Relaxed structures from a DFT study of Zn on Al's site in MgAl2O4 (Fd-3m)

They can include metastable forms and reference structures, such as a clean host or a free molecule. Learned potentials proposed many of the starting structures, and made any amorphous part.

A periodic cell (Al23Mg12O48Zn, charge -1), relaxed in r2SCAN:
84
Lattice="-8.0847 -4.0424 4.0424 -4.0424 4.0424 8.0847 -4.0424 8.0847 -4.0424" pbc="T T T"
Al -4.015 6.075 -2.008
Al -6.061 8.082 -2.014
O -5.947 6.176 -1.913
O -9.962 3.951 -0.125
O -4.162 6.197 -0.083
O -5.97 7.974 -0.105
Al -2.018 2.023 -0.001
Al -8.064 4.043 -0.019
Al -6.061 6.064 0
O -3.932 1.907 0.113
O -6.153 4.153 0.105
O -7.961 5.931 0.081
Mg -7.09 1.012 1.01
Mg -11.134 5.006 0.991
Mg -7.078 9.096 1.019
O -3.935 0.108 1.915
O -2.132 1.912 1.915
O -10.176 1.952 1.949
O -7.958 4.134 1.879
O -6.175 5.952 1.912
Al -10.094 0.027 2.03
Al -4.041 2.021 2.021
Al -6.062 4.046 2.014
Al -8.107 6.052 2.007
O -8.245 7.922 1.979
Al -10.112 8.059 2.012
O -5.949 2.13 2.127
O -4.146 3.934 2.127
O -10.031 6.134 2.094
O -8.172 -0.116 2.153
O -12.25 3.952 2.163
Mg -5.051 -1.012 3.049
Mg -5.059 7.073 3.038
Mg -9.074 3.079 3.051
O -8.195 -1.929 3.93
O -4.148 2.135 3.929
O -5.945 3.932 3.931
O -8.245 6.016 3.88
O -10.146 7.923 3.879
O -9.972 -0.116 3.952
Al -8.082 0 4.042
Al -6.062 2.019 4.043
Al -4.037 4.042 4.038
Al -10.117 6.052 4.018
Zn -8.083 8.083 4.043
O -6.193 0.116 4.132
Al -12.144 4.042 4.061
O -7.97 1.929 4.155
O -10.246 4.134 4.167
O -12.043 5.93 4.164
O -6.019 8.247 4.205
O -7.92 10.154 4.205
Mg -11.114 1.012 5.035
Mg -11.106 9.096 5.047
Mg -7.075 5.054 5.05
O -7.993 0.116 5.931
O -3.929 4.153 5.947
O -10.213 5.952 5.949
O -6.171 1.91 5.954
O -12.02 4.154 5.972
Al -8.082 2.019 6.063
Al -10.111 4.046 6.063
Al -12.125 6.064 6.063
Al -14.139 8.082 6.064
O -7.919 8.247 6.105
O -9.997 2.13 6.175
O -8.194 3.932 6.18
O -14.038 6.175 6.178
O -5.952 6.175 6.173
O -12.23 7.974 6.154
Mg -9.076 -1.012 7.074
Mg -5.048 3.031 7.077
Mg -9.087 7.073 7.066
O -8.196 2.135 7.976
O -9.998 3.934 7.979
O -12.207 6.197 7.963
Al -10.104 2.021 8.084
Al -8.086 4.042 8.088
Al -14.133 6.075 8.109
O -10.21 0.108 8.19
O -12.012 1.907 8.193
O -6.178 4.153 8.196
O -10.21 1.912 9.993
Al -12.126 2.023 10.107

A periodic cell (Al23Mg12O48Zn, charge +1, atomic moments summing to 1.8 μB), relaxed in r2SCAN with forces of up to 0.18 eV/Å left:
84
Lattice="-8.0847 -4.0424 4.0424 -4.0424 4.0424 8.0847 -4.0424 8.0847 -4.0424" pbc="T T T"
Al -4.023 6.094 -1.988
O -5.934 6.171 -1.911
O -9.987 3.94 -0.111
O -4.149 6.176 -0.093
O -5.953 7.973 -0.109
Al -2.021 2.022 0.002
Al -8.072 4.042 -0.011
Al -6.062 6.064 0
O -3.928 1.911 0.109
O -6.17 4.155 0.109
O -7.974 5.951 0.093
Mg -7.059 1.008 1.013
Mg -11.129 5.051 0.996
Mg -7.052 9.119 0.997
O -3.928 0.108 1.909
O -10.201 1.924 1.924
O -2.131 1.91 1.91
O -7.972 4.145 1.904
O -6.189 5.956 1.911
Al -2.024 0.004 2.018
Al -4.04 2.021 2.021
Al -6.057 4.039 2.024
Al -8.1 6.033 1.988
O -8.184 -0.105 2.132
Al -10.073 0.015 2.052
O -5.949 2.132 2.132
O -12.236 3.94 2.138
O -4.153 3.934 2.134
O -10.007 6.161 2.118
O -8.22 7.948 2.054
Mg -5.054 -1.008 3.019
Mg -9.079 3.033 3.045
Mg -5.037 7.051 3.012
O -8.198 -1.905 3.927
O -9.993 -0.105 3.941
O -4.152 2.132 3.934
O -5.953 3.932 3.934
O -8.223 6.093 3.902
O -10.07 7.947 3.904
Al -8.083 0 4.042
Al -6.06 2.02 4.04
Al -4.04 4.042 4.041
Al -10.137 6.033 4.025
Zn -8.083 8.085 4.042
O -6.172 0.105 4.143
Al -12.135 4.042 4.053
O -7.968 1.905 4.157
O -10.22 4.144 4.153
O -12.032 5.951 4.151
O -6.095 8.222 4.18
O -7.942 10.076 4.183
Mg -11.112 1.009 5.065
Mg -7.052 5.043 5.073
Mg -11.128 9.119 5.073
O -10.214 5.956 5.936
Al -6.092 -0.016 6.033
O -7.982 0.105 5.953
O -6.17 1.893 5.955
O -12.016 4.155 5.955
O -3.932 4.153 5.955
O -7.945 8.222 6.03
Al -8.085 2.02 6.065
Al -10.101 4.039 6.068
Al -12.125 6.064 6.063
O -9.993 2.132 6.176
O -8.191 3.931 6.172
O -14.036 6.171 6.191
O -5.954 6.191 6.171
O -12.234 7.973 6.172
Mg -9.106 -1.009 7.071
Mg -5.071 3.042 7.054
Mg -9.113 7.051 7.087
O -8.191 2.132 7.973
O -9.991 3.935 7.972
O -12.218 6.176 7.976
Al -10.104 2.021 8.085
Al -8.084 4.042 8.086
Al -14.113 6.094 8.102
O -10.216 0.108 8.197
O -12.016 1.911 8.196
O -6.17 4.153 8.193
O -10.215 1.91 9.993
Al -10.107 0.004 10.101
Al -12.123 2.022 10.104

A periodic cell (Al23Mg12O48Zn, atomic moments summing to 0.9 μB), relaxed in r2SCAN with forces of up to 0.20 eV/Å left:
84
Lattice="-8.0847 -4.0424 4.0424 -4.0424 4.0424 8.0847 -4.0424 8.0847 -4.0424" pbc="T T T"
Al -4.021 6.072 -1.992
Al -6.065 8.08 -2.023
O -5.941 6.168 -1.914
O -9.984 3.933 -0.115
O -4.154 6.185 -0.088
O -5.961 7.969 -0.113
Al -2.021 2.02 0
Al -8.073 4.041 -0.014
Al -6.063 6.062 -0.002
O -3.932 1.907 0.109
O -6.165 4.154 0.109
O -7.972 5.938 0.084
Mg -7.075 1.007 1.012
Mg -11.13 5.03 0.995
Mg -7.066 9.104 1.003
O -3.933 0.105 1.91
O -10.193 1.933 1.933
O -2.132 1.907 1.911
O -7.97 4.147 1.898
O -6.184 5.956 1.91
Al -10.085 0.014 2.036
Al -4.042 2.019 2.02
Al -6.062 4.044 2.019
Al -8.105 6.05 1.988
O -8.234 7.938 2.016
O -8.178 -0.114 2.144
O -5.952 2.132 2.128
O -12.242 3.934 2.141
O -4.151 3.933 2.129
O -10.018 6.148 2.107
Mg -5.056 -1.011 3.031
Mg -9.081 3.051 3.044
Mg -5.046 7.062 3.024
O -8.197 -1.92 3.929
O -9.985 -0.113 3.943
O -4.152 2.133 3.93
O -5.953 3.933 3.932
O -8.231 6.084 3.895
O -10.118 7.935 3.889
Al -8.084 -0.002 4.041
Al -6.064 2.019 4.039
Al -4.04 4.041 4.039
Al -10.139 6.053 4.021
Zn -8.085 8.083 4.04
O -6.184 0.11 4.139
Al -12.138 4.041 4.053
O -7.972 1.916 4.153
O -10.227 4.147 4.154
O -12.043 5.937 4.153
O -6.051 8.23 4.192
O -7.939 10.081 4.186
Mg -11.113 1.007 5.051
Mg -7.063 5.051 5.061
Mg -11.123 9.103 5.058
O -7.991 0.111 5.938
O -10.216 5.957 5.94
Al -6.084 -0.018 6.046
O -6.176 1.903 5.952
O -3.933 4.148 5.952
O -12.015 4.153 5.959
Al -8.087 2.02 6.061
Al -10.106 4.044 6.062
Al -12.127 6.061 6.062
Al -14.147 8.08 6.062
O -7.936 8.227 6.064
O -9.997 2.132 6.173
O -8.194 3.934 6.172
O -14.037 6.167 6.184
O -5.951 6.179 6.173
O -12.238 7.97 6.165
Mg -9.094 -1.011 7.07
Mg -5.064 3.031 7.062
Mg -9.103 7.062 7.079
O -8.197 2.133 7.972
O -9.996 3.934 7.973
O -12.211 6.187 7.971
Al -10.106 2.02 8.084
Al -8.086 4.041 8.085
Al -14.115 6.07 8.103
O -10.215 0.105 8.193
O -12.015 1.906 8.195
O -6.174 4.148 8.192
O -10.214 1.907 9.994
Al -12.124 2.019 10.106

A periodic cell (Al51Mg26O104Zn, charge -1), relaxed in r2SCAN:
182
Lattice="12.1271 4.0424 0 4.0424 0 12.1271 0 -12.1271 4.0424" pbc="T T T"
Al 6.06 2.017 0.001
Mg 9.085 1.013 1.015
O 1.913 -2.122 1.918
O 9.99 -2.131 1.912
O 4.158 0.079 1.877
O 12.235 0.123 1.921
Al 2.022 -4.035 2.026
Al 8.084 -2.021 2.022
Al 6.059 0.001 2.019
Al 12.126 2.026 2.029
O 3.936 -4.147 2.134
O 6.177 -1.913 2.132
O 7.973 -0.112 2.134
O 10.208 2.128 2.131
Mg 7.077 -5.049 3.038
Mg 3.033 -0.991 3.036
Mg 11.111 -1.004 3.024
O 6.179 -8.195 3.935
O 12.006 -5.958 3.915
O 3.934 -5.947 3.932
O 10.206 -4.152 3.915
O 2.131 -4.149 3.932
O 7.975 -1.912 3.933
O 6.174 -0.112 3.934
O 12.002 2.123 3.938
Al 8.085 -8.086 4.045
Al 2.017 -6.067 4.038
Al 10.104 -6.065 4.037
Al 4.042 -4.04 4.046
Al 12.115 -4.037 4.024
Al 6.063 -2.018 4.043
Al 8.079 -0.001 4.046
Al 10.095 2.018 4.043
O 4.158 -10.249 4.121
O 1.878 -7.969 4.119
O 9.997 -7.978 4.15
O 8.197 -6.174 4.15
O 12.229 -2.117 4.141
O 5.954 -3.927 4.152
O 4.151 -2.127 4.151
O 1.875 0.079 4.16
O 9.99 0.107 4.152
O 8.191 1.905 4.155
Mg 0.982 -11.144 5.025
Mg 9.107 -3.027 5.047
Mg 5.05 -7.076 5.058
Mg 5.05 1.017 5.053
Mg 13.138 1.013 5.05
O 5.952 -10.221 5.949
O 1.906 -6.176 5.944
O 10.001 -6.174 5.947
O 12.205 -3.927 5.916
Al 4.015 -10.121 6.048
O 3.875 -8.252 6.012
Al 2.005 -8.113 6.046
O 8.196 -7.976 5.95
O 4.153 -3.928 5.951
O 5.955 -2.127 5.951
O 8.194 0.107 5.956
O 9.995 1.905 5.955
O 2.09 -10.037 6.133
Al 10.1 -8.085 6.066
Al 8.088 -6.06 6.066
Al 6.069 -4.042 6.067
Al 4.043 -2.021 6.064
Al 12.13 -2.024 6.056
Al 10.106 0 6.064
Al 14.143 4.041 6.06
O 12.003 -8.202 6.176
O 6.181 -5.947 6.174
O 7.985 -4.145 6.157
O 2.131 -1.915 6.176
O 10.217 -1.904 6.172
O 3.933 -0.114 6.176
O 12.018 -0.107 6.171
Mg 7.068 -9.092 7.079
Mg 3.035 -5.058 7.074
Mg 11.133 -5.055 7.072
Mg 7.075 -1.012 7.076
O 3.875 -10.159 7.918
O 1.968 -8.252 7.916
O 10.198 -8.203 7.98
O 8.007 -5.921 7.967
O 6.211 -4.122 7.967
O 3.934 -1.915 7.976
O 12.022 -1.905 7.973
O 10.222 -0.106 7.975
Al 2.005 -10.122 8.058
Zn 4.04 -8.083 8.083
Al 12.109 -8.096 8.095
Al 6.08 -6.049 8.111
Al 8.103 -4.032 8.075
Al 10.117 -2.017 8.084
Al 4.043 -0.003 8.082
Al 12.133 0.001 8.081
Al 14.15 2.018 8.084
O 12.205 -6.207 8.203
O 10.014 -3.924 8.19
O 8.21 -2.123 8.189
O 5.954 0.107 8.195
O 14.039 0.113 8.193
O 12.237 1.912 8.194
O 6.115 -7.917 8.253
O 4.21 -6.009 8.252
Mg 9.079 -7.073 9.097
Mg 5.052 -3.052 9.091
Mg 13.144 -3.035 9.091
Mg 9.101 1.005 9.103
O 12.227 -7.982 10.012
O 14.031 -6.18 9.996
O 5.994 -6.133 10.037
O 8.21 -3.926 9.994
O 10.005 -2.128 9.995
O 4.149 0.104 9.993
O 12.239 0.112 9.993
O 14.035 1.914 9.995
Al 8.082 -10.102 10.113
Al 6.079 -8.057 10.123
Al 12.124 -6.068 10.103
Al 4.07 -6.048 10.121
Al 10.112 -4.042 10.103
Al 8.087 -2.026 10.098
Al 6.063 -0.008 10.102
Al 14.154 0 10.109
Al 12.129 2.022 10.105
O 6.179 -9.994 10.225
O 4.209 -7.917 10.157
O 10.211 -5.954 10.222
O 12.016 -4.151 10.219
O 6.172 -1.92 10.209
O 14.26 -1.905 10.221
O 7.978 -0.123 10.206
O 10.222 2.131 10.215
O 8.006 -8.199 10.254
O 3.928 -4.121 10.25
Mg 3.035 -9.093 11.111
Mg 11.106 -9.1 11.123
Mg 7.103 -5.026 11.144
Mg 11.128 -1.013 11.112
Mg 15.158 3.027 11.114
O 7.983 -10.009 12.028
O 14.258 -8.2 12.017
O 12.015 -5.953 12.02
O 3.927 -5.92 12.049
O 10.216 -4.149 12.02
O 7.979 -1.922 12.007
O 6.171 -0.122 12.006
O 14.243 -0.102 12.025
O 12.018 2.131 12.015
Al 6.068 -10.103 12.131
O 6.207 -8.2 12.051
Al 8.096 -8.09 12.145
Al 10.108 -6.063 12.133
Al 4.037 -4.03 12.14
Al 12.127 -4.041 12.124
Al 6.064 -2.021 12.127
Al 14.153 -2.017 12.127
Al 8.091 -0.013 12.114
O 4.152 -10.222 12.237
O 5.957 -3.92 12.249
O 14.033 -3.932 12.235
O 4.15 -2.12 12.248
O 12.237 -2.131 12.239
O 10.011 0.103 12.23
O 10.006 -7.975 12.254
O 8.207 -6.169 12.254
Mg 5.055 -7.073 13.125
Mg 13.135 -7.079 13.131
Mg 9.097 -3.027 13.141
O 5.953 -10.223 14.043
O 10.003 -6.17 14.048
O 12.233 -3.933 14.036
Al 4.04 -10.107 14.141
O 8.204 -7.976 14.056
Al 14.144 -4.045 14.137
O 3.923 -8.194 14.241
Al 10.111 -8.082 14.159
Al 8.088 -6.062 14.157
O 14.251 -5.958 14.249
O 12.022 -8.194 14.261
O 6.175 -5.946 14.254
Mg 7.072 -9.096 15.172

A periodic cell (Al23Mg12O48Zn, net moment 1 μB), relaxed in HSE06:
84
Lattice="-8.0847 -4.0424 4.0424 -4.0424 4.0424 8.0847 -4.0424 8.0847 -4.0424" pbc="T T T"
Al -4.02 6.064 -1.978
Al -6.064 8.077 -2.024
O -5.939 6.163 -1.914
O -9.987 3.922 -0.113
O -4.154 6.188 -0.085
O -5.961 7.966 -0.116
Al -2.019 2.02 0.001
Al -8.072 4.041 -0.014
Al -6.063 6.062 -0.002
O -3.93 1.905 0.111
O -6.166 4.157 0.113
O -7.972 5.936 0.082
Mg -7.073 1.006 1.013
Mg -11.128 5.028 0.997
Mg -7.068 9.099 1
O -3.932 0.105 1.909
O -10.195 1.934 1.931
O -2.133 1.904 1.91
O -7.971 4.157 1.902
O -6.187 5.96 1.911
Al -10.081 0.013 2.033
Al -4.042 2.019 2.02
Al -6.062 4.047 2.021
Al -8.106 6.059 1.975
O -8.235 7.937 2.015
O -8.175 -0.115 2.147
O -5.951 2.135 2.129
O -12.24 3.924 2.138
O -4.152 3.933 2.13
O -10.016 6.147 2.108
Mg -5.058 -1.009 3.03
Mg -9.083 3.053 3.043
Mg -5.041 7.068 3.028
O -8.197 -1.923 3.93
O -9.982 -0.114 3.942
O -4.154 2.133 3.928
O -5.952 3.934 3.932
O -8.226 6.11 3.899
O -10.129 7.934 3.887
Al -8.084 -0.002 4.041
Al -6.065 2.019 4.038
Al -4.039 4.04 4.039
Al -10.156 6.065 4.02
Zn -8.085 8.083 4.041
O -6.187 0.11 4.14
Al -12.139 4.041 4.053
O -7.972 1.919 4.152
O -10.224 4.158 4.152
O -12.049 5.933 4.153
O -6.04 8.232 4.194
O -7.943 10.056 4.182
Mg -11.111 1.006 5.051
Mg -7.056 5.048 5.068
Mg -11.128 9.097 5.054
O -7.994 0.111 5.934
O -6.179 1.903 5.949
O -10.216 5.96 5.938
Al -6.088 -0.017 6.048
O -3.933 4.145 5.953
O -12.011 4.155 5.958
Al -8.089 2.02 6.059
Al -10.105 4.048 6.061
Al -12.127 6.062 6.062
Al -14.149 8.076 6.063
O -7.933 8.229 6.066
O -9.998 2.136 6.173
O -8.194 3.936 6.171
O -14.038 6.163 6.186
O -5.948 6.178 6.175
O -12.242 7.968 6.166
Mg -9.095 -1.009 7.068
Mg -5.071 3.033 7.056
Mg -9.101 7.067 7.082
O -8.199 2.135 7.969
O -9.996 3.934 7.972
O -12.205 6.191 7.971
Al -10.106 2.019 8.083
Al -8.087 4.041 8.085
Al -14.098 6.058 8.104
O -10.215 0.105 8.195
O -12.013 1.904 8.197
O -6.174 4.147 8.192
O -10.213 1.903 9.994
Al -12.122 2.019 10.108

A periodic cell (Al23Mg12O48Zn, charge -1), relaxed in HSE06:
84
Lattice="-8.0847 -4.0424 4.0424 -4.0424 4.0424 8.0847 -4.0424 8.0847 -4.0424" pbc="T T T"
Al -4.015 6.075 -2.008
Al -6.061 8.082 -2.014
O -5.947 6.176 -1.913
O -9.962 3.951 -0.125
O -4.162 6.197 -0.083
O -5.97 7.974 -0.105
Al -2.018 2.023 -0.001
Al -8.064 4.043 -0.019
Al -6.061 6.064 0
O -3.932 1.907 0.113
O -6.153 4.153 0.105
O -7.961 5.931 0.081
Mg -7.09 1.012 1.01
Mg -11.134 5.006 0.991
Mg -7.078 9.096 1.019
O -3.935 0.108 1.915
O -2.132 1.912 1.915
O -10.176 1.952 1.949
O -7.958 4.134 1.879
O -6.175 5.952 1.912
Al -10.094 0.027 2.03
Al -4.041 2.021 2.021
Al -6.062 4.046 2.014
Al -8.107 6.052 2.007
O -8.245 7.922 1.979
Al -10.112 8.059 2.012
O -5.949 2.13 2.127
O -4.146 3.934 2.127
O -10.031 6.134 2.094
O -8.172 -0.116 2.153
O -12.25 3.952 2.163
Mg -5.051 -1.012 3.049
Mg -5.059 7.073 3.038
Mg -9.074 3.079 3.051
O -8.195 -1.929 3.93
O -4.148 2.135 3.929
O -5.945 3.932 3.931
O -8.245 6.016 3.88
O -10.146 7.923 3.879
O -9.972 -0.116 3.952
Al -8.082 0 4.042
Al -6.062 2.019 4.043
Al -4.037 4.042 4.038
Al -10.117 6.052 4.018
Zn -8.083 8.083 4.043
O -6.193 0.116 4.132
Al -12.144 4.042 4.061
O -7.97 1.929 4.155
O -10.246 4.134 4.167
O -12.043 5.93 4.164
O -6.019 8.247 4.205
O -7.92 10.154 4.205
Mg -11.114 1.012 5.035
Mg -11.106 9.096 5.047
Mg -7.075 5.054 5.05
O -7.993 0.116 5.931
O -3.929 4.153 5.947
O -10.213 5.952 5.949
O -6.171 1.91 5.954
O -12.02 4.154 5.972
Al -8.082 2.019 6.063
Al -10.111 4.046 6.063
Al -12.125 6.064 6.063
Al -14.139 8.082 6.064
O -7.919 8.247 6.105
O -9.997 2.13 6.175
O -8.194 3.932 6.18
O -14.038 6.175 6.178
O -5.952 6.175 6.173
O -12.23 7.974 6.154
Mg -9.076 -1.012 7.074
Mg -5.048 3.031 7.077
Mg -9.087 7.073 7.066
O -8.196 2.135 7.976
O -9.998 3.934 7.979
O -12.207 6.197 7.963
Al -10.104 2.021 8.084
Al -8.086 4.042 8.088
Al -14.133 6.075 8.109
O -10.21 0.108 8.19
O -12.012 1.907 8.193
O -6.178 4.153 8.196
O -10.21 1.912 9.993
Al -12.126 2.023 10.107

A periodic cell (Al23Mg12O48Zn, net moment 1 μB), relaxed in HSE06:
84
Lattice="-8.0847 -4.0424 4.0424 -4.0424 4.0424 8.0847 -4.0424 8.0847 -4.0424" pbc="T T T"
Al -4.018 6.06 -1.969
Al -6.054 8.079 -2.017
O -5.935 6.168 -1.906
O -9.982 3.936 -0.118
O -4.151 6.198 -0.072
O -5.952 7.974 -0.113
Al -2.011 2.018 0.008
Al -8.069 4.042 -0.012
Al -6.059 6.063 0
O -3.921 1.902 0.119
O -6.166 4.151 0.113
O -7.968 5.929 0.072
Mg -7.071 1.007 1.016
Mg -11.125 5.033 1
Mg -7.073 9.1 0.996
O -3.924 0.107 1.913
O -10.186 1.933 1.926
O -2.125 1.904 1.914
O -7.972 4.155 1.898
O -6.183 5.958 1.906
Al -4.038 2.021 2.022
Al -6.064 4.047 2.017
Al -8.1 6.067 1.969
O -8.24 7.927 1.967
O -8.194 -0.11 2.134
Al -10.105 0.016 2.07
O -5.951 2.137 2.128
O -12.231 3.929 2.144
O -4.152 3.936 2.129
O -10.016 6.151 2.117
Mg -5.05 -1.01 3.03
Mg -9.077 3.051 3.042
Mg -5.044 7.061 3.017
O -8.189 -1.919 3.927
O -4.154 2.139 3.924
O -5.953 3.937 3.929
O -8.225 6.095 3.895
O -10.066 7.945 3.898
O -9.966 -0.113 3.967
Al -8.08 0 4.042
Al -6.064 2.023 4.035
Al -4.04 4.043 4.036
Al -10.13 6.04 4.023
Zn -8.079 8.084 4.042
O -6.194 0.112 4.117
Al -12.134 4.043 4.055
O -7.971 1.919 4.157
O -10.221 4.147 4.16
O -12.027 5.946 4.156
O -6.092 8.224 4.186
O -7.936 10.073 4.189
Mg -11.11 1.01 5.054
Mg -7.061 5.049 5.067
Mg -11.116 9.106 5.068
O -6.164 1.905 5.945
O -3.93 4.153 5.948
O -10.206 5.959 5.943
Al -6.056 -0.016 6.014
O -7.966 0.109 5.95
O -12.011 4.16 5.964
Al -8.076 2.017 6.064
Al -10.1 4.045 6.068
Al -12.123 6.063 6.063
Al -14.145 8.081 6.059
O -7.92 8.242 6.117
O -9.989 2.134 6.179
O -8.188 3.931 6.179
O -14.039 6.168 6.184
O -5.954 6.18 6.182
O -12.234 7.966 6.163
Mg -9.09 -1.008 7.069
Mg -5.058 3.035 7.06
Mg -9.087 7.069 7.089
O -8.188 2.131 7.975
O -9.989 3.933 7.977
O -12.218 6.18 7.971
Al -10.101 2.021 8.084
Al -8.079 4.04 8.09
Al -14.116 6.086 8.104
O -10.214 0.109 8.193
O -12.015 1.91 8.195
O -6.166 4.147 8.198
O -10.214 1.908 9.99
Al -12.127 2.025 10.106

A periodic cell (Al23Mg12O48Zn, net moment 1 μB), relaxed in DD-RSH-CAM with forces of up to 0.21 eV/Å left:
84
Lattice="-8.0847 -4.0424 4.0424 -4.0424 4.0424 8.0847 -4.0424 8.0847 -4.0424" pbc="T T T"
Al -4.019 6.066 -1.969
Al -6.065 8.077 -2.024
O -5.935 6.167 -1.911
O -9.982 3.919 -0.117
O -4.158 6.193 -0.086
O -5.958 7.963 -0.12
Al -2.019 2.022 0.001
Al -8.07 4.04 -0.016
Al -6.063 6.062 -0.001
O -3.927 1.902 0.114
O -6.168 4.161 0.117
O -7.968 5.931 0.084
Mg -7.073 1.006 1.014
Mg -11.129 5.027 0.996
Mg -7.071 9.095 1
O -3.929 0.109 1.906
O -10.198 1.935 1.929
O -2.136 1.901 1.907
O -7.967 4.16 1.895
O -6.191 5.957 1.908
Al -10.082 0.016 2.033
Al -4.042 2.019 2.019
Al -6.062 4.047 2.021
Al -8.108 6.058 1.968
O -8.239 7.927 2.018
O -5.947 2.138 2.132
O -12.244 3.921 2.143
O -4.155 3.929 2.133
O -10.014 6.147 2.11
O -8.18 -0.117 2.152
Mg -5.058 -1.009 3.031
Mg -9.082 3.054 3.043
Mg -5.042 7.072 3.031
O -8.201 -1.92 3.926
O -9.977 -0.116 3.938
O -4.157 2.137 3.925
O -5.947 3.929 3.929
O -8.232 6.086 3.893
O -10.128 7.924 3.882
Al -8.084 -0.002 4.041
Al -6.065 2.017 4.038
Al -4.038 4.04 4.038
Al -10.162 6.063 4.018
Zn -8.085 8.082 4.041
O -6.192 0.113 4.143
Al -12.141 4.041 4.056
O -7.968 1.916 4.156
O -10.23 4.161 4.156
O -12.047 5.929 4.157
O -6.041 8.243 4.199
O -7.936 10.08 4.189
Mg -11.111 1.006 5.051
Mg -7.049 5.038 5.075
Mg -11.128 9.094 5.051
O -7.989 0.114 5.929
O -6.182 1.899 5.946
O -3.929 4.151 5.947
O -10.219 5.957 5.934
Al -6.087 -0.02 6.049
O -12.008 4.159 5.956
Al -8.09 2.019 6.059
Al -10.105 4.047 6.061
Al -12.127 6.062 6.062
Al -14.148 8.076 6.063
O -7.93 8.24 6.063
O -9.994 2.139 6.176
O -8.197 3.93 6.177
O -14.035 6.166 6.191
O -5.945 6.182 6.178
O -12.246 7.964 6.168
Mg -5.078 3.043 7.048
Mg -9.096 -1.009 7.067
Mg -9.098 7.07 7.081
O -8.202 2.138 7.966
O -9.993 3.93 7.969
O -12.206 6.195 7.967
Al -10.106 2.019 8.083
Al -8.089 4.041 8.086
Al -14.089 6.06 8.106
O -10.218 0.109 8.198
O -12.009 1.901 8.2
O -6.179 4.152 8.195
O -10.217 1.9 9.99
Al -12.121 2.02 10.108

A periodic cell (Al23Mg12O48Zn, charge -1), relaxed in DD-RSH-CAM:
84
Lattice="-8.0847 -4.0424 4.0424 -4.0424 4.0424 8.0847 -4.0424 8.0847 -4.0424" pbc="T T T"
Al -4.015 6.077 -2.006
Al -6.059 8.08 -2.014
O -5.946 6.178 -1.91
O -9.961 3.948 -0.129
O -4.166 6.203 -0.084
O -5.964 7.968 -0.11
Al -2.018 2.024 -0.002
Al -8.068 4.042 -0.015
Al -6.062 6.064 0
O -3.927 1.903 0.118
O -6.159 4.159 0.11
O -7.956 5.925 0.084
Mg -7.088 1.013 1.011
Mg -11.133 5.009 0.991
Mg -7.083 9.09 1.014
O -3.93 0.112 1.91
O -10.18 1.95 1.945
O -2.137 1.907 1.909
O -7.954 4.137 1.878
O -6.177 5.949 1.91
Al -10.094 0.03 2.032
Al -4.04 2.021 2.021
Al -6.063 4.047 2.014
Al -8.108 6.05 2.006
O -8.252 7.915 1.981
Al -10.114 8.054 2.011
O -5.943 2.136 2.133
O -4.151 3.93 2.132
O -10.028 6.135 2.096
O -8.176 -0.119 2.159
O -12.253 3.948 2.164
Mg -5.051 -1.013 3.048
Mg -5.054 7.08 3.042
Mg -9.074 3.076 3.05
O -8.2 -1.926 3.924
O -9.966 -0.119 3.949
O -4.154 2.14 3.924
O -5.941 3.927 3.926
O -8.252 6.017 3.873
O -10.144 7.915 3.873
Al -8.083 0 4.042
Al -6.063 2.019 4.044
Al -4.037 4.043 4.04
Al -10.119 6.049 4.017
Zn -8.083 8.084 4.043
O -6.199 0.12 4.135
Al -12.139 4.043 4.056
O -7.965 1.927 4.16
O -10.247 4.137 4.171
O -12.041 5.925 4.169
O -6.021 8.255 4.212
O -7.913 10.153 4.212
Mg -11.114 1.013 5.036
Mg -7.079 5.051 5.046
Mg -11.111 9.09 5.042
O -7.99 0.119 5.925
O -3.925 4.158 5.943
O -10.215 5.95 5.947
O -6.174 1.906 5.951
O -12.015 4.159 5.965
Al -8.081 2.018 6.062
Al -10.111 4.047 6.062
Al -12.125 6.064 6.063
Al -14.139 8.081 6.065
O -7.913 8.255 6.103
O -9.992 2.136 6.181
O -8.198 3.927 6.184
O -14.035 6.178 6.179
O -5.949 6.178 6.176
O -12.235 7.969 6.161
Mg -9.077 -1.013 7.074
Mg -5.043 3.034 7.081
Mg -9.083 7.08 7.071
O -8.201 2.14 7.971
O -9.993 3.93 7.974
O -12.209 6.202 7.958
Al -10.104 2.021 8.085
Al -8.085 4.042 8.088
Al -14.131 6.077 8.109
O -10.215 0.112 8.195
O -12.007 1.903 8.198
O -6.182 4.158 8.2
O -10.215 1.907 9.988
Al -12.126 2.024 10.107
